[PBE+U] Sr₂LuV₃O₈ (P4mm): net magnetization = 0.0 μB/atom
[SCAN] CoZnO₂ (P3m1), P3m1 site ordering, fraction of unlike pairs = 50%: net magnetization = 0.8 μB/atom
[WC] manganese distannide (I4/mcm), ε_biax = -0.75% in the (100) plane: net magnetization = 0.7 μB/atom
[vdW-DF] AgMnO₂ (P6₃/mmc), constrained to the AgNiO₂ lattice: net magnetization = 0.5 μB/atom
[PBEsol] LiVF4 (I41/a), spins ferromagnetic: net magnetization = 0.3 μB/atom
[AM05+U] kutnohorite CaMnC₂O₆: net magnetization = 0.5 μB/atom
[PBE+U] Na₂CaCrF₇ (Ima2): net magnetization = 0.3 μB/atom
[PBEsol] cubic perovskite SrCoO3 (Pm-3m): net magnetization = 0.5 μB/atom; vs observed: saturation moment per atom 0.5 μB (cubic perovskite)